Calculated properties

Experiment gives unstrained ZnTe (wurtzite, P63mc) a = 4.31, c = 7.09 Å (298 K). Experiment gives unstrained ZnTe (zincblende, F-43m) a density of 5.6 g/cm³ (300 K).
Task: estimate the r2SCAN meta-GGA result for hexagonal zinc telluride (No. 186) (+1.5% uniaxial strain along [0001]).
Answer: cell parameter a 4.300 Å, cell parameter along the c axis 7.202 Å, volumetric mass density 5.558 g/cm^3, average nearest-neighbor distance 2.651 Å, shortest bond length from Te to its first coordination sphere 2.651 Å and maximum first-shell Te–neighbour separation r_max 2.671 Å

Task: estimate the r2SCAN meta-GGA result for GaAl2P3 (No. 119).
Answer: cell parameter a 3.868 Å, cell parameter along the c axis 16.37 Å, volumetric mass density 2.937 g/cm^3 and average nearest-neighbor distance 2.366 Å

Experimentally, CuC2N3 (Cmcm) has a = 3.563, b = 6.111, c = 15.259 Å (293 K, powder X-ray diffraction, on the paper's own axes).
Task: estimate the r2SCAN+D3(BJ) result for CuC2N3 (copper(I) dicyanamide) (No. 63) (remark: doubtful).
Answer: cell parameter a 3.372 Å

In experiments on Ag2HgGeS4 (orthorhombic), the density is 5.629 g/cm³ (X-ray density).
Task: estimate the r2SCAN meta-GGA result for Ag2HgGeS4 (No. 121).
Answer: cell parameter a 5.629 Å, cell parameter along the c axis 11.69 Å, volumetric mass density 5.533 g/cm^3, average nearest-neighbor distance 2.357 Å and average distance from S to its 4 nearest neighbors 2.476 Å

Task: estimate the r2SCAN meta-GGA result for B2NP (P3m1) (-1.5% biaxial strain in the (11-20) plane).
Answer: cell parameter a 2.862 Å, cell parameter along the c axis 4.784 Å, volumetric mass density 3.228 g/cm^3, average nearest-neighbor distance 1.672 Å, shortest bond length from P to its first coordination sphere 1.827 Å and maximum first-shell P–neighbour separation r_max 1.941 Å

Q: What does HSE06 hybrid DFT give for Mg3HfTi2N6 (No. 12)?
A: The cell parameter a is 5.304 Å, the b-axis lattice constant is 9.194 Å, the cell parameter along the c axis is 5.322 Å, the volumetric mass density is 5.847 g/cm^3, the average nearest-neighbor distance is 2.117 Å and the lattice parameter β (conventional cell) is 109.3 deg.

Q: What does HSE06 hybrid DFT give for ZnTeO4 (No. 13) (+1.2% biaxial strain in the (010) plane)?
A: The cell parameter a is 4.778 Å, the b-axis lattice constant is 5.614 Å, the cell parameter along the c axis is 5.097 Å, the volumetric mass density is 6.263 g/cm^3, the average nearest-neighbor distance is 1.917 Å and the shortest bond length from O to its first coordination sphere is 1.847 Å.

Q: What does HSE06 hybrid DFT give for Cs3TlF4 (No. 160) (-2% biaxial strain in the (0001) plane)?
A: The cell parameter a is 8.374 Å, the cell parameter along the c axis is 10.62 Å, the volumetric mass density is 5.247 g/cm^3, the average nearest-neighbor distance is 2.708 Å, the shortest bond length from Tl to its first coordination sphere is 2.428 Å and the maximum first-shell Tl–neighbour separation r_max is 2.428 Å.

When unstrained MgMoN2 (P63/mmc) is measured, a = 2.924 Å (powder XRD).
Task: estimate the r2SCAN meta-GGA result for MgMoN2 (No. 194) (+1% uniaxial strain along [0001]).
Answer: cell parameter a 2.908 Å, cell parameter along the c axis 10.62 Å, volumetric mass density 6.330 g/cm^3, average nearest-neighbor distance 2.132 Å, shortest bond length from Mg to its first coordination sphere 2.158 Å and maximum first-shell Mg–neighbour separation r_max 2.158 Å

Task: estimate the GGA-PBEsol result for Ba2CuAuO4 (P4/mmm).
Answer: cell parameter a 3.800 Å, cell parameter along the c axis 9.125 Å, volumetric mass density 7.550 g/cm^3, average nearest-neighbor distance 2.131 Å, shortest bond length from Cu to its first coordination sphere 1.900 Å and maximum first-shell Cu–neighbour separation r_max 1.900 Å

Task: estimate the r2SCAN+rVV10 result for Pt3Se4Te2 (No. 164).
Answer: cell parameter a 3.831 Å, cell parameter along the c axis 16.06 Å, volumetric mass density 9.406 g/cm^3 and average nearest-neighbor distance 2.571 Å

In experiments on unstrained CrSiTe3 (hexagonal, R-3), the density is 5.621 g/cm³ (calculated from X-ray cell). In experiments on unstrained CrSiTe3 (layered rhombohedral, R-3), a = 6.772, c = 20.671 Å (hexagonal setting, powder XRD).
Task: estimate the r2SCAN+D3(BJ) result for CrSiTe3 (R-3) (+0.8% uniaxial strain along [1-100]).
Answer: cell parameter a 6.835 Å, cell parameter along the c axis 20.74 Å, volumetric mass density 5.524 g/cm^3, average nearest-neighbor distance 2.521 Å, shortest bond length from Si to its first coordination sphere 2.270 Å and maximum first-shell Si–neighbour separation r_max 2.522 Å

Task: estimate the r2SCAN meta-GGA result for Mg5Zn2O7 (No. 139).
Answer: cell parameter a 2.986 Å, cell parameter along the c axis 29.52 Å, volumetric mass density 4.596 g/cm^3, average nearest-neighbor distance 2.099 Å, shortest bond length from Zn to its first coordination sphere 2.112 Å and maximum first-shell Zn–neighbour separation r_max 2.133 Å

Q: What does r2SCAN meta-GGA give for Sr2TeF2 (No. 139)?
A: The cell parameter a is 4.165 Å, the cell parameter along the c axis is 13.20 Å, the volumetric mass density is 4.945 g/cm^3 and the average nearest-neighbor distance is 2.697 Å.

When BeSe (F-43m) is measured, a = 5.11 Å (zincblende) and the density is 4.315 g/cm³ (sphalerite).
Task: estimate the r2SCAN meta-GGA result for zinc-blende BeSe (F-43m).
Answer: cell parameter a 5.162 Å, volumetric mass density 4.248 g/cm^3, average nearest-neighbor distance 2.235 Å and average distance from Be to its 4 nearest neighbors 2.235 Å

Task: estimate the GGA-PBEsol result for Y3Rh2Ag (P4/mmm).
Answer: cell parameter a 3.412 Å, cell parameter along the c axis 10.61 Å, volumetric mass density 7.802 g/cm^3, average nearest-neighbor distance 2.956 Å, shortest bond length from Y to its first coordination sphere 2.919 Å and maximum first-shell Y–neighbour separation r_max 3.412 Å

Task: estimate the HSE06 hybrid DFT result for MgHg3S4 (P-43m).
Answer: cell parameter a 5.855 Å, volumetric mass density 6.240 g/cm^3 and average nearest-neighbor distance 2.499 Å

Measurements on Cd0.5Hg0.5C2N2S2 (I-4) find a = 11.487 Å (tetragonal) and a density of 3.254 g/cm³ (tetragonal, X-ray density).
Q: What does r2SCAN meta-GGA give for ordered Cd0.5Hg0.5C2N2S2 (No. 82)?
A: The cell parameter a is 11.62 Å, the volumetric mass density is 3.160 g/cm^3 and the average nearest-neighbor distance is 1.476 Å.

Q: What does r2SCAN meta-GGA give for VCr3B2 (No. 42) (+0.8% uniaxial strain along [001])?
A: The cell parameter a is 4.278 Å, the b-axis lattice constant is 7.316 Å, the cell parameter along the c axis is 7.333 Å, the volumetric mass density is 6.615 g/cm^3, the average nearest-neighbor distance is 2.180 Å and the shortest bond length from B to its first coordination sphere is 2.139 Å.

As measured, unstrained P (P4 molecular solid) has a density of 1.82 g/cm³ (298 K).
Task: estimate the r2SCAN+D3(BJ) result for P (elemental phosphorus) (No. 38) (+2% biaxial strain in the (001) plane).
Answer: cell parameter a 3.306 Å, b-axis lattice constant 10.14 Å, cell parameter along the c axis 7.761 Å, volumetric mass density 2.373 g/cm^3, average nearest-neighbor distance 2.185 Å and shortest bond length from P to its first coordination sphere 2.149 Å

Q: What does r2SCAN meta-GGA give for Sr2Au (No. 58) (-1.2% biaxial strain in the (010) plane)?
A: The cell parameter a is 7.164 Å, the b-axis lattice constant is 7.673 Å, the cell parameter along the c axis is 4.477 Å, the volumetric mass density is 5.022 g/cm^3, the average nearest-neighbor distance is 3.112 Å and the shortest bond length from Sr to its first coordination sphere is 3.112 Å.

Task: estimate the r2SCAN+D3(BJ) result for HfZrSe2Te2 (C2/m) (-0.8% biaxial strain in the (100) plane).
Answer: cell parameter a 14.65 Å, b-axis lattice constant 3.841 Å, cell parameter along the c axis 6.642 Å, volumetric mass density 6.698 g/cm^3, average nearest-neighbor distance 2.736 Å and shortest bond length from Hf to its first coordination sphere 2.663 Å

In the lab, CuBr (F-43m) shows a = 5.69 Å (zinc blende, 300 K, X-ray diffraction) and a density of 5.132 g/cm³ (γ, 289 K, pycnometry).
Q: What does HSE06 hybrid DFT give for gamma-copper monobromide?
A: The cell parameter a is 5.730 Å, the volumetric mass density is 5.065 g/cm^3, the average nearest-neighbor distance is 2.481 Å and the average distance from Cu to its 4 nearest neighbors is 2.481 Å.

Task: estimate the r2SCAN meta-GGA result for Pd5AuCu2 (I4/mmm).
Answer: cell parameter a 5.452 Å, cell parameter along the c axis 7.790 Å, volumetric mass density 12.28 g/cm^3 and average nearest-neighbor distance 2.726 Å

Task: estimate the r2SCAN meta-GGA result for Cr2Ta2C3 (C2/m).
Answer: cell parameter a 10.33 Å, b-axis lattice constant 3.019 Å, cell parameter along the c axis 5.149 Å, volumetric mass density 11.01 g/cm^3, average nearest-neighbor distance 2.022 Å and lattice parameter β (conventional cell) 109.4 deg

Task: estimate the r2SCAN meta-GGA result for RuNi2Cu (No. 187) (-2.25% uniaxial strain along [1-100]).
Answer: cell parameter a 2.540 Å, cell parameter along the c axis 8.139 Å, volumetric mass density 10.13 g/cm^3, average nearest-neighbor distance 2.507 Å, shortest bond length from Ru to its first coordination sphere 2.523 Å and maximum first-shell Ru–neighbour separation r_max 2.605 Å

Q: What does r2SCAN meta-GGA give for Sc2ZrN3 (No. 71) (-1% uniaxial strain along [010])?
A: The cell parameter a is 3.209 Å, the b-axis lattice constant is 4.471 Å, the cell parameter along the c axis is 9.625 Å, the volumetric mass density is 5.367 g/cm^3, the average nearest-neighbor distance is 2.236 Å and the shortest bond length from N to its first coordination sphere is 2.236 Å.

Q: What does r2SCAN meta-GGA give for Sc3AlN4 (Cmmm) (-1.5% biaxial strain in the (001) plane)?
A: The cell parameter a is 6.123 Å, the b-axis lattice constant is 8.718 Å, the cell parameter along the c axis is 3.140 Å, the volumetric mass density is 4.317 g/cm^3, the average nearest-neighbor distance is 2.157 Å and the shortest bond length from Sc to its first coordination sphere is 2.181 Å.

Task: estimate the r2SCAN meta-GGA result for PdCu4Sb (No. 216).
Answer: cell parameter a 6.917 Å, volumetric mass density 9.683 g/cm^3 and average nearest-neighbor distance 2.579 Å

Q: What does r2SCAN meta-GGA give for ZrTaMoSi6 (P2)?
A: The cell parameter a is 4.783 Å, the b-axis lattice constant is 6.592 Å, the cell parameter along the c axis is 4.810 Å, the volumetric mass density is 6.740 g/cm^3, the average nearest-neighbor distance is 2.559 Å and the lattice parameter β (conventional cell) is 119.3 deg.

Task: estimate the GGA-PBEsol result for AuAlSe2 (No. 12).
Answer: cell parameter a 6.466 Å, b-axis lattice constant 3.730 Å, cell parameter along the c axis 7.783 Å, volumetric mass density 7.028 g/cm^3, average nearest-neighbor distance 2.434 Å and average distance from Al to its 6 nearest neighbors 2.538 Å

Task: estimate the r2SCAN meta-GGA result for RbK2InCl4 (P2/m) (-1.5% biaxial strain in the (001) plane).
Answer: cell parameter a 7.684 Å, b-axis lattice constant 4.447 Å, cell parameter along the c axis 7.993 Å, volumetric mass density 2.697 g/cm^3, average nearest-neighbor distance 3.154 Å and shortest bond length from In to its first coordination sphere 3.215 Å